Calculated properties

| Formula | Space group | Theory | Remark | Atomic volume [Å3/atom] | experiment |
|---|---|---|---|---|---|
| triclinic FeGe(OH)6 | No. 1 | PBE+U | - | 8 | - |
| cubic La3Te4 | No. 220 | r2SCANh | - | 33 | volume 31.79 Å³/atom (diffraction) |
| CdSc2S4 | Fd-3m | r2SCAN+D4 | - | 22 | - |
| tetragonal Mn2Sb | - | MACE-MPA-0 (a learned potential that was trained on PBE), at its own relaxed structure and not DFT's | - | 17 | volume 18.17 Å³/atom (diffraction) |
| Ag7PbP3S12 | P21/c | BEEF-vdW | it relaxed far from the starting structure | 24 | volume 21.37 Å³/atom (293 K, diffraction) |
| tetragonal Ca2ZnSi2O7 | No. 113 | r2SCAN meta-GGA | - | 13 | volume 12.80 Å³/atom (diffraction) |
| Sr(NO3)2 | Pa-3 | SCAN | - | 13 | volume 13.29 Å³/atom (173 K, diffraction) |
| skutterudite RhSb3 | - | r2SCAN+rVV10 | - | 25 | volume 24.59 Å³/atom (diffraction) |
| monoclinic RbAuI3 | No. 12 | r2SCAN+D3 | - | 40 | volume 40.85 Å³/atom (295 K, diffraction) |
| orthorhombic SbO2 | No. 33 | revPBE+D3 | - | 13 | volume 12.81 Å³/atom (diffraction) |
| orthorhombic Mg2GeSe4 | No. 62 | r2SCAN0 | - | 24 | - |
| monoclinic CuF2 | P21/c | HSE06 hybrid DFT | - | 12 | volume 11.45 Å³/atom (diffraction) |
| orthorhombic Ba2BiFeS5 | No. 62 | DFT-LDA | - | 24 | volume 26.52 Å³/atom (293 K, diffraction) |
| tetragonal HfAu | No. 129 | DFT (PBEsol) | - | 19 | - |
| NaCl-type LaN | - | rVV10 | - | 19 | volume 18.30 Å³/atom (diffraction) |
| Bi6Cu3S10I | Pnma | revPBE | - | 26 | volume 23.98 Å³/atom (296 K, diffraction) |
| MgO | Fm-3m | r2SCAN+D3 | - | 9 | volume 9.31 Å³/atom (296 K, diffraction) |
| Heusler Rh2MnGe | No. 225 | B3LYP | - | 14 | - |
| α-BeSO4 | - | DFT (PBEsol) | - | 12 | volume 11.59 Å³/atom (diffraction) |
| BaSn5 | P6/mmm | HSE06 hybrid DFT | - | 30 | - |
| pyrochlore Sn2Ta2O7 | - | r2SCAN meta-GGA | - | 14 | volume 13.04 Å³/atom (diffraction) |
| monoclinic BaGa4Se7 | No. 7 | LAK | - | 28 | volume 26.01 Å³/atom (93 K, diffraction) |
| ZnSb2O6 | P42/mnm | BLYP | - | 12 | volume 11.19 Å³/atom (diffraction) |
| triclinic Ti4O7 | No. 2 | r2SCANh | - | 11 | volume 10.60 Å³/atom (diffraction) |
| Nb5Ga3 | I4/mcm | r2SCAN0 | - | 17 | volume 16.78 Å³/atom (diffraction) |
| luberoite (Pt5Se4) | - | vdW-DF3-opt2 | - | 19 | volume 18.35 Å³/atom (diffraction) |
| orthorhombic NaBaP3O9 | No. 19 | revPBE+D3 | - | 14 | volume 14.02 Å³/atom (diffraction) |
| monoclinic LiBO2 | - | r2SCAN meta-GGA | - | 9 | volume 9.26 Å³/atom (diffraction) |
| Dy4GaSbS9 | Aea2 | HSE06 hybrid DFT | - | 22 | volume 21.73 Å³/atom (293 K, diffraction) |
| PrFe4P12 | Im-3 | BLYP | - | 15 | volume 14.03 Å³/atom (diffraction) |
| monoclinic K3Nb2AsSe11 | No. 9 | vdW-DF3-opt2 | - | 27 | volume 27.76 Å³/atom (diffraction) |
| double perovskite Sr2YbNbO6 | - | r2SCAN+D3 | - | 14 | volume 13.83 Å³/atom (295 K, diffraction) |